Within DFT (r2SCAN), tetragonal MnNa2SnTe4 (#81) (remark: doubtful: it relaxed to a cell whose proportions differ from the given one's by over 8%) is found to have a volume of 36.8 Å3/atom. hexagonal As2CoZr2 (#194) was studied in PBEsol+SOC, where its average DOS within approximately ±0.2 eV of the Fermi level equals 0.551 states/eV per atom, its largest single-site spin moment (m_max) equals 0.482 Bohr magnetons and its largest absolute orbital contribution to an atom's magnetic moment equals 0.012 Bohr magnetons. orthorhombic CMn2 (#58) was studied in PET-OMat-S (machine-learned potential), where its volume equals 9.7 Å3/atom. Within DFT (r2SCAN), cubic AsFe3 (#223) is found to have a bulk elastic modulus of 140 GPa. Within HSE06+D3(BJ), C10H10Cl4N2Pt (C2/m) is found to have a volume of 11.5 Å3/atom. Experiment gives it a volume of 11.74 Å³/atom (173 K, diffraction). rhombohedral Hg2Mg3S4Se (#160) (+3% [11-20]/[0001] shear strain) was studied in DFT (r2SCAN), where its average nearest-neighbour interatomic distance equals 2.487 Å, its minimum distance from Mg to its nearest neighbors equals 2.442 Å and its maximum distance from Mg to its first-shell neighbors equals 2.543 Å. Within MGGAC, TaSn3S6Se2 (Pm) (remark: doubtful: the average over energy may be far from the value at the Fermi level itself, and can even change the other way) is found to have an average DOS within approximately ±0.4 eV of the Fermi level of 0.164 states/eV per atom. Within DFT (r2SCAN), trigonal F6LiRbZr (#149) is found to have an E_form of -3.68 eV per atom. rhombohedral Al2Ga2N3P (#160) (-0.5% equibiaxial strain in (0001)) was studied in DFT (r2SCAN), where its average DOS within approximately ±0.2 eV of the Fermi level equals 0.077 states/eV per atom, its E(ε) − E(0) equals 0.719 meV/atom and its average in-plane stress (tensile positive) equals -1.737 GPa. tetragonal Li8Ni (#139) was studied in PET-OMat-S (machine-learned potential), where its bulk elastic modulus equals 19 GPa. Within GW (G0W0@r²SCAN), rhombohedral COS (#160) (under an applied pressure of 4.5 GPa) is found to have a theoretical energy band gap of 7.41 eV. Pb2HfZrO6 (Fm-3m) (on the lattice of Pb2HfTiO6) was studied in AM05, where its average electron effective mass equals 0.26 m_e. orthorhombic Cl (#61) (under an applied pressure of 2 GPa) was studied in r²SCAN+D3(BJ), where its average electron effective mass equals 1.24 m_e. monoclinic AsGaO4 (#14) (using the ScAsO4 cell parameters) was studied in DFT (r2SCAN), where its hole eff. mass (directional harmonic avg.) equals 1.593 m_e, its shear modulus (VRH average) equals 102.0 GPa, its E_Hill equals 246.5 GPa, its ν_VRH equals 0.209 and its polycrystalline longitudinal sound velocity equals 7.070 km s⁻¹. Within PET-OMat-S (machine-learned potential), Au2SiSTe2 (I4mm) (remark: without LO-TO splitting) is found to have a highest Γ-point phonon frequency of 394 cm-1. monoclinic CaP6Pt (#12) was studied in DFT (PBEsol), where its shear modulus (VRH average) equals 27.54 GPa, its E_Hill equals 69.75 GPa, its ν_VRH equals 0.266, its polycrystalline longitudinal sound velocity equals 4.416 km s⁻¹, its vt (polycrystal) equals 2.492 km s⁻¹ and its elastic Debye temperature θD equals 305.5 K. cubic Ba2FePtZn6 (#225) (under an applied pressure of 8 GPa) was studied in PET-MAD-S 1.6 (machine-learned potential), where its volume equals 20.0 Å3/atom. Within DFT (r2SCAN), orthorhombic Ba2InP2 (#36) (+1.5% equibiaxial strain in (001)) is found to have a unit-cell parameter a of 4.397 Å, a unit cell dimension b of 16.79 Å, a c-axis lattice parameter of 8.926 Å, a density of 4.551 g/cm3, an average nearest-neighbour interatomic distance of 2.886 Å and a minimum distance from P to its nearest neighbors of 2.606 Å. Within DFT (r2SCAN), trigonal Hf2SSe (#164) is found to have an average DOS within approximately ±0.4 eV of the Fermi level of 0.323 states/eV per atom. Within DFT (PBEsol), monoclinic Mg2O8Sn3 (#12) is found to have an elastic Debye temperature θD of 441.2 K. Within DFT (r2SCAN), tetragonal P4SiSnZn2 (#82) is found to have an elastic Debye temperature θD of 424.6 K. Sr2TiNbO6 (C2/m) was studied in DFT (PBEsol), where its E_form equals -3.12 eV per atom. cubic Fe5Hf (#216) (ε_biax = +2% in the (001) plane, all other strains zero) was studied in DFT (PBEsol), where its average DOS within approximately ±0.2 eV of the Fermi level equals 0.788 states/eV per atom, its near-EF spin polarization equals -20.75 %, its largest single-site spin moment (m_max) equals 2.826 Bohr magnetons, its magnetocrystalline anisotropy K per atom (K > 0 for an easy axis) equals -0.015 meV/atom, its E_MCA/V (easy axis positive) equals -0.187 MJ/m³ and its mL (most magnetic element) equals 0.049 Bohr magnetons. hexagonal MgNi2Te3 (#182) (ε_biax = +1.6% in the (0001) plane, all other strains zero) was studied in DFT (r2SCAN), where its average DOS within approximately ±0.4 eV of the Fermi level equals 0.612 states/eV per atom, its E(ε) − E(0) equals 5.814 meV/atom and its average in-plane stress (tensile positive) equals 2.645 GPa. tetragonal MgNi2O4 (#88) (ferromagnetic configuration) was studied in DFT (PBEsol), where its volume equals 9.8 Å3/atom. Within GAM, tetragonal Mo5NbW4 (#123) (remark: doubtful) is found to have an average DOS within approximately ±0.2 eV of the Fermi level of 0.548 states/eV per atom. Within r²SCAN+D3(BJ), monoclinic AsITe (#11) is found to have a bulk elastic modulus of 20 GPa. tetragonal HfIr2Mg2TiZn2 (#115) was studied in hybrid DFT (HSE06) (remark: without LO-TO splitting), where its highest Γ-point phonon frequency equals 320 cm-1. hexagonal LiO (P63/mmc) (+0.75% uniaxial strain along [1-100]) was studied in DD-r²SCANH, where its theoretical energy band gap equals 6.62 eV. In the lab, unstrained LiO (P63/mmc) shows an optical gap of 3.0 eV (powder, 295 K, UV/Vis diffuse reflectance). Within HSE06+D3(BJ), C12H12N2Te2 (P-1) (at 1 GPa) (remark: doubtful: the cell isn't fully relaxed) is found to have a theoretical smallest direct gap of 2.068 eV and a hole eff. mass (directional harmonic avg.) of 1.047 m_e. trigonal AsGa4N2P (#156) was studied in DFT (PBEsol), where its average DOS within approximately ±0.2 eV of the Fermi level equals 0.099 states/eV per atom. Within MEAM (force field), monoclinic CoFe2Mn3 (#10) (-1% equibiaxial strain in (010)) is found to have a volume of 11.7 Å3/atom.